Computed values

Task: estimate the HISS result for Sc4Hf2TlIn (P4/mmm) (2 + 2 superlattice).
Answer: cell volume per atom 23.2 Å³ per atom

Q: What does MACE-MPA-0 (machine-learned potential) give for Zr4CoRh (P4/mmm) (1 + 1 superlattice)?
A: The cell volume per atom is 19.1 Å³ per atom.

Task: estimate the HSE06 result for Sr₂Ba₂SeSTe₂ (Pm) (SL with (m, n) = (2, 2)).
Answer: cell volume per atom 36.3 Å³ per atom

Q: What does PET-OMat-S (machine-learned potential) give for NiAs-type titanium monoselenide (P6₃/mmc)?
A: The cell volume per atom is 17.2 Å³ per atom.
As measured, TiSe (P63/mmc) has a volume of 17.06 Å³/atom (diffraction).

Task: estimate the PBEsol result for IrSiP (Pmn2₁).
Answer: cell volume per atom 15.0 Å³ per atom

Q: What does r²SCAN give for Cr8InGa (P4/n) (2 + 2 superlattice)?
A: The cell volume per atom is 12.3 Å³ per atom.

Task: estimate the PBEsol result for Pb₂CdCa₄ (R-3m).
Answer: cell volume per atom 31.2 Å³ per atom

Q: What does PBEsol give for PtNiMo₂ (P2/m) (SL with (m, n) = (4, 4))?
A: The cell volume per atom is 13.9 Å³ per atom.

Task: estimate the PBEsol result for Cu₂RhCoTi₂ (Amm2) (SL with (m, n) = (1, 1)).
Answer: cell volume per atom 12.9 Å³ per atom

Q: What does r²SCAN give for La2Pt2CuAuZn4 (P21/m) (2 + 2 superlattice)?
A: The cell volume per atom is 19.4 Å³ per atom.

Q: What does PBEsol give for ZnRu₂V (P4/mmm)?
A: The cell volume per atom is 13.1 Å³ per atom.

Q: What does r²SCAN give for NiPdB (P4/nbm) (2 + 2 superlattice)?
A: The cell volume per atom is 10.2 Å³ per atom.